We ran r2SCANh on ordered Mg0.2Cd0.8Te (I-4m2, No. 119) (-1% (001) biaxial strain) and found that its computed smallest direct gap is 1.970 eV, its energy relative to the unstrained cell is 0.902 meV/atom and its mean in-plane stress, positive in tension is -0.418 GPa. We ran RPA@r2SCAN on ordered HfAuIn0.5Ga0.5 (P-4m2, No. 115) and found that its energy of mixing from HfAuIn and HfAuGa in the F-43m structure is 15.86 meV/atom. When ordered MgS0.6Se0.4 (Cm, No. 8) (+1.2% (001) biaxial strain) is calculated with PBEsol, the lowest optical phonon at the zone centre (negative if imaginary) is 65.63 cm⁻¹, the mean electronic relative permittivity is 4.415 and the long-wavelength refractive index (mean over directions) is 2.101. Experiment gives MgZn2O3 (alloy, P63mc) a band gap of 3.99 eV (film, optical transmission). When MgZn2O3 (I4/mmm, No. 139) (under 6 GPa pressure) is calculated with GW (G0W0 from r2SCAN), the computed smallest direct gap is 4.964 eV. As measured, CaO (Fm-3m) has a = 4.81 Å (face-centred cubic) and a density of 3.37 g/cm³ (298 K). We ran PBEsol on rock-salt CaO (Fm-3m) and found that its lattice constant a is 4.776 Å, its density is 3.419 g/cm³, its mean distance to the nearest neighbour is 2.388 Å and its mean distance from Ca to its 6 nearest neighbours is 2.388 Å. When In2Al3N5 (R3m) is calculated with PBEsol, the volume is 12.4 Å³ per atom. We ran r2SCAN on IrAl5 (Pmmm, No. 47) (+2.4% (010) biaxial strain) and found that its lowest optical phonon at the zone centre (negative if imaginary) is 114.5 cm⁻¹. We ran PBEsol on Nb2Cr3Mo (R-3m) and found that its density of states within about 0.2 eV of the Fermi level is 1.218 states/eV per atom.